Task: estimate the r2SCAN+rVV10 result for orthorhombic HgAl2Te4 (Cmce, no. 64).
Answer: formation energy from the elements -0.4 eV atom⁻¹

Q: What does DFT (r2SCAN) give for trigonal Mg2CdAs2 (P3m1, no. 156)?
A: The volume is 22 Å³/atom.

Q: What does DFT (r2SCAN) give for Cu2MgO3 (Pmmn)?
A: The crystallographic density Dx is 5.54 g/cc, the formation energy with respect to competing phases is 26 meV atom⁻¹ and the cohesive energy of the solid is 4.47 eV atom⁻¹.

Task: estimate the DFT (r2SCAN) result for tetragonal Ti4NbAl3 (I4/mmm, no. 139) (no spin).
Answer: bulk elastic modulus 128 GPa

Q: What does r2SCAN+U give for trigonal Ba2MnIrO6 (P-3m1, no. 164)?
A: The largest local moment is 2.58 Bohr magnetons, the μ0M is 0.00 T and the lowest energy among non-FM spin configurations, referenced to FM is -4 meV per magnetic atom.

Task: estimate the DFT (r2SCAN) result for CoCdH3 (Pm-3m).
Answer: crystallographic density Dx 7.32 g/cc, formation energy with respect to competing phases 171 meV atom⁻¹ and cohesive energy of the solid 2.39 eV atom⁻¹

Task: estimate the DFT (PBE) result for orthorhombic LuScPt2 (Cmcm, no. 63).
Answer: formation energy from the elements -1.2 eV atom⁻¹

Q: What does AFQMC on cohesion (against r2SCAN) give for tetragonal ordered In0.5Ga0.5N (I-42d, no. 122)?
A: The AFQMC correction to the cohesive energy is 0.12 eV atom⁻¹.

Task: estimate the DFT (r2SCAN) result for rhombohedral TaW4C5 (R-3m, no. 166) (no spin).
Answer: theoretical energy gap 0.0 eV

Q: What does hybrid DFT (HSE06) give for hexagonal bismuth oxyfluoride (P-62m, no. 189)?
A: The theoretical energy gap is 2.0 eV.
In experiments on BiOF (P4/nmm), the optical gap is 3.67 eV (from a Tauc plot for an indirect gap, at an unstated temperature, by diffuse reflectance, on a powder).

Task: estimate the the RPA on formation and cohesion (on PBEsol's orbitals) result for Heusler LiAg2Sn (remark: from white Sn).
Answer: formation energy E_f at the RPA level -0.24 eV atom⁻¹

Task: estimate the r2SCAN+U+rVV10 result for tetragonal cobalt dioxide (I-42d, no. 122).
Answer: largest local moment 2.79 Bohr magnetons, μ0M 0.00 T and lowest energy among non-FM spin configurations, referenced to FM -597.1 meV per magnetic atom

Q: What does DFT (r2SCAN) give for CdFeMo2O8 (I-4)?
A: The largest local moment is 3.55 Bohr magnetons and the μ0M is 0.00 T.

Task: estimate the DFT (r2SCAN) result for CsCl-type HoHg (remark: 4f moments left out).
Answer: net magnetization 0.0 μB/atom

Task: estimate the hybrid DFT (HSE06) result for tetragonal CsCl5 (I4/mmm, no. 139).
Answer: theoretical energy gap 3.2 eV

Task: estimate the DFT (r2SCAN) result for tetragonal LuBiGeWO8 (I-4, no. 82).
Answer: formation energy from the elements -2.4 eV atom⁻¹